First-principles data

Hf2N2S (No. 194) by revPBE (remark: without LO-TO splitting) -> top optical phonon 614 cm⁻¹
WS2, free-standing 2D crystal by Stillinger-Weber (force field) (remark: without LO-TO splitting) -> top optical phonon 486 cm⁻¹
HfMoN2 (No. 187) by PET-OMAD-S (machine-learned potential) (remark: without LO-TO splitting) -> top optical phonon 556 cm⁻¹
pyrite FeS2 (No. 205) by PET-OMat-S (machine-learned potential) (remark: without LO-TO splitting) -> top optical phonon 428 cm⁻¹ [measured: highest zone-centre phonon 430 cm⁻¹ (pyrite, cubic, single crystal, 300 K, micro-Raman)]
B2 ScAg (No. 221) by r2SCAN (remark: without LO-TO splitting) -> top optical phonon 164 cm⁻¹
InBr, free-standing 2D crystal by PBEsol (remark: without LO-TO splitting) -> top optical phonon 135 cm⁻¹
NbAs (No. 109) by PBE (remark: without LO-TO splitting) -> top optical phonon 260 cm⁻¹ [measured: highest zone-centre phonon 268.2 cm⁻¹ (non-centrosymmetric body-centred tetragonal (NbAs type), single crystal, 300 K, polarized micro-Raman)]
ReO3-type WO3, ε_biax = +1.6% in the (110) plane, all other strains zero by WC (remark: without LO-TO splitting) -> top optical phonon 568 cm⁻¹
InGaAlN3 (No. 8) by SevenNet-0 (machine-learned potential) (remark: without LO-TO splitting) -> top optical phonon 660 cm⁻¹
PbSnPBi (No. 160) by PET-MAD-S 1.6 (machine-learned potential) (remark: doubtful: it relaxed to a cell whose proportions differ from the given one's by over 8%; without LO-TO splitting) -> top optical phonon 229 cm⁻¹
RbVCl3 (P63/mmc) by r2SCAN (remark: without LO-TO splitting) -> top optical phonon 334 cm⁻¹
beta-SiC by LDA (remark: without LO-TO splitting) -> top optical phonon 803 cm⁻¹ [measured: highest zone-centre phonon 797.5 cm⁻¹ (3C (zinc blende), 292 K, FTIR reflectance)]
Sr2ZrSnO6 (No. 87), uniaxial strain ∥ [001]: -0.8% by PBEsol (remark: without LO-TO splitting) -> top optical phonon 788 cm⁻¹
Pt7FeNi8 (No. 69) by MACE-MPA-0 (machine-learned potential) (remark: without LO-TO splitting) -> top optical phonon 241 cm⁻¹
In3GaNAs3 (Pmm2) by MACE-MPA-0 (machine-learned potential) (remark: without LO-TO splitting) -> top optical phonon 380 cm⁻¹
InSbSeTe2, free-standing 2D crystal, +3% in-plane biaxial strain by PBE (remark: without LO-TO splitting) -> top optical phonon 159 cm⁻¹
β-Zr2N2S, uniaxial strain ∥ [1-100]: -1.5% by r2SCAN (remark: without LO-TO splitting) -> top optical phonon 644 cm⁻¹
ZrO2 (I41/amd), on the lattice of TiO2 by SevenNet-0 (machine-learned potential) (remark: without LO-TO splitting) -> top optical phonon 883 cm⁻¹ [measured: unstrained ZrO2 (monoclinic, P21/c): highest zone-centre phonon 757 cm⁻¹ (highest Raman-active mode, Raman spectroscopy)]
hcp Ta (P63/mmc) by EAM (force field) (remark: doubtful: it relaxed to a cell whose proportions differ from the given one's by over 8%; without LO-TO splitting) -> top optical phonon 127 cm⁻¹
Al4Sb3As (No. 38), biaxial ε∥ = +0.8%, (001) plane by PET-OMAD-S (machine-learned potential) (remark: without LO-TO splitting) -> top optical phonon 345 cm⁻¹
Mn4CdO8 (No. 12) by MACE-MPA-0 (machine-learned potential) (remark: without LO-TO splitting) -> top optical phonon 528 cm⁻¹
wurtzite AlP (No. 186) by r²SCAN+D3(BJ) (remark: without LO-TO splitting) -> top optical phonon 445 cm⁻¹
HfZr2TiS8 (No. 121) by PBEsol (remark: without LO-TO splitting) -> top optical phonon 397 cm⁻¹
VSe2 (No. 164) by LDA (remark: not the ground state; without LO-TO splitting) -> top optical phonon 358 cm⁻¹